DFT results

Calculations on GeNi4O8Si [F-43m, No. 216] (-4.5% isotropic strain within the (001) plane) with CHGNet 0.3.0 (machine-learned potential) yield an atomic volume of 10 A^3/atom.
Calculations on Al5As7Ga2 [C2, No. 5] (-3% isotropic strain within the (100) plane) with DFT-PBEsol yield a harmonic average of the effective mass of holes over crystal directions of 0.201 mₑ, an E(ε) − E(0) of 16.60 meV atom⁻¹ and an average of the two in-plane principal stresses (tension taken as positive) of -3.915 GPa.
With DFT-PBEsol, we obtain for AlCMoTi [P-3m1, No. 164] (+1% isotropic strain within the (0001) plane) a minimum optical phonon frequency ω_min at the Γ point (imaginary modes negative) of 94.58 cm-1.
With r2SCAN+rVV10, we obtain for C2Si3Sn [P3m1, No. 156] (pressure: 2 GPa) (remark: doubtful: the k-mesh, or the interpolation on it, may be too coarse) a near-Fermi-level density of states (DOS, window half-width ≈ 0.2 eV) of 0.274 states/eV per atom.
With mBJ, we obtain for AlBiFe2O6 [R3, No. 146] (+3.6% shear deformation between [1-100] and [0001]) a maximum local spin moment of 4.038 μ_B.
Calculations on Ti4NbN5 [R-3m] (-0.8% uniaxial strain along [0001]) with PET-OMat-S (machine-learned potential) yield an E(ε) − E(0) of 0.526 meV atom⁻¹ and an axial stress under uniaxial loading (tensile positive) of -2.196 GPa.
Calculations on a 2D sheet of Sc2SeTe2 (uniaxial strain of +2.4% in the sheet plane, transverse to the shortest primitive vector, no Poisson relaxation) with GLLB-SC (remark: doubtful) yield an electron effective mass of 0.50 mₑ.
With MACE-MPA-0+D3(BJ) (machine-learned potential), we obtain for Mg3Zn4O7 [Imm2] an E_f of -2.1 eV/atom.
With EAM (force field), we obtain for AlCu [P4/mmm, No. 123] (remark: doubtful: it relaxed to a cell whose proportions differ from the given one's by over 8%) an atomic volume of 13 A^3/atom. In experiments on AlCu (C2/m), the volume is 14.03 Å³/atom (diffraction).
Calculations on B3 BeS (-3% [001] uniaxial strain, lateral dimensions fixed) with PBE0@PBE yield a theoretical direct band gap of 7.453 eV.
With PBE+D3(BJ), we obtain for 1T-Se2Sn a mass density of 5.989 g cm⁻³, a mean NN distance of 2.732 Å, an a of 3.841 Å, a c lattice constant of 6.003 Å and a mean Sn-site bond distance (CN = 6) of 2.732 Å. Experiment gives it a density of 6.01 g/cm³ (trigonal) and a = 3.81, c = 6.14 Å (single crystal).
With MACE-MPA-0 (machine-learned potential), we obtain for tetragonal perovskite O3RuSr [I4/mcm, No. 140] a minimum optical phonon frequency ω_min at the Γ point (imaginary modes negative) of -66.77 cm-1.
Calculations on tetrataenite (FeNi) (uniaxially strained by +1% along [100]) with EAM (force field) yield an atomic volume of 10 A^3/atom. As measured, unstrained FeNi (P4/mmm) has a volume of 11.49 Å³/atom (diffraction).
Calculations on BaHgO2 [R-3m, No. 166] with DFT-PBEsol (remark: doubtful) yield an a of 4.096 Å, a c lattice constant of 19.21 Å and a mean NN distance of 2.136 Å. Experiment gives it a = 4.099, c = 19.355 Å (powder, diffraction).
With PET-OMat-S (machine-learned potential), we obtain for NbRe2Ta [C2/m, No. 12] an atomic volume of 16 A^3/atom.
With DFT-r2SCAN, we obtain for Cs2PdI6 [I4/mmm] (+1% biaxial strain in the (001) plane) (remark: doubtful) a harmonic average of the effective mass of holes over crystal directions of 1.055 mₑ.
With DFT-PBE, we obtain for NbCoPb [F-43m] (+4.5% biaxial strain in the (110) plane) an atomic volume of 19 A^3/atom.
With B3LYP, we obtain for Al4PSb3 [P-43m, No. 215] a theoretical energy band gap of 2.1 eV.
Calculations on AgW3 [Cmmm, No. 65] (pressure: 1.5 GPa) with DFT-PBEsol yield an a of 3.181 Å, a unit-cell parameter b of 4.377 Å, a c lattice constant of 9.093 Å, a mass density of 17.30 g cm⁻³, a mean NN distance of 2.705 Å and a minimum first-shell distance around W of 2.705 Å.
Calculations on AlGa2InO6 [R3, No. 146] with RPBE+D3 (remark: doubtful: it includes the strain energy of another functional's geometry) yield an E_f of -1.9 eV/atom.
Calculations on HfMoN2 [P-6m2, No. 187] with DFT-PBE yield an E_f of -0.9 eV/atom.
Calculations on Si4TaZr [F222, No. 22] with DFT-PBE yield an E_f of -0.5 eV/atom.
With DFT-PBE, we obtain for Cd2SSe [P-4m2, No. 115] (-0.75% isotropic strain within the (001) plane) a strain component in the direction normal to (001) of 1.050 %.
With rev-vdW-DF2, we obtain for InI [Cmcm] a polycrystalline shear modulus in the Voigt-Reuss-Hill approximation of 9.05 GPa, a modulus of elasticity (Hill average) of 22.89 GPa and a ν (Hill average) of 0.265.
Calculations on Sb2SeTe2 [R3m, No. 160] (uniaxially strained by +1% along [1-100]) with DFT-HSE06 yield a theoretical direct band gap of 0.284 eV. Measurements on unstrained Sb2SeTe2 (alloy, R-3m) find a band gap of 0.42 eV (98 K, FTIR).
With PET-OMAD-S (machine-learned potential), we obtain for B1-MoN (remark: doubtful: it includes the strain energy of another functional's geometry) an E_f of -0.2 eV/atom. Experiment gives MoN (phase not stated) a formation enthalpy of -17 kcal/mol.
Calculations on C2SiTi [P6_3mc, No. 186] (-1.5% isotropic strain within the (0001) plane) with DFT-PBEsol yield a strain component in the direction normal to (0001) of 0.840 %.
With DFT (LDA), we obtain for Cs2Se3 [Cmc2_1, No. 36] a harmonic average of the effective mass of holes over crystal directions of 1.206 mₑ.
Calculations on inverse perovskite Ba3OPb [Pm-3m, No. 221] with DFT (LDA) yield a longitudinal wave speed c_L in a polycrystal of 3.414 km/s, a transverse elastic wave velocity in the polycrystal of 2.000 km/s and a Θ_D (elastic) of 210.9 K.
Calculations on In2PSb [R3m, No. 160] with revPBE+D3(BJ) yield a single-crystal elastic constant C33 of 97.83 GPa and a single-crystal elastic constant C44 of 20.02 GPa.
With PET-OMat-S (machine-learned potential), we obtain for Co4RuSi10 [C2/m, No. 12] a polycrystalline shear modulus in the Voigt-Reuss-Hill approximation of 60.98 GPa, a modulus of elasticity (Hill average) of 162.0 GPa, a ν (Hill average) of 0.328, a longitudinal wave speed c_L in a polycrystal of 6.783 km/s, a transverse elastic wave velocity in the polycrystal of 3.432 km/s and a Θ_D (elastic) of 484.6 K.
Calculations on OSeTa [Cmmm, No. 65] with DFT-PBE yield a minimum optical phonon frequency ω_min at the Γ point (imaginary modes negative) of 73.88 cm-1.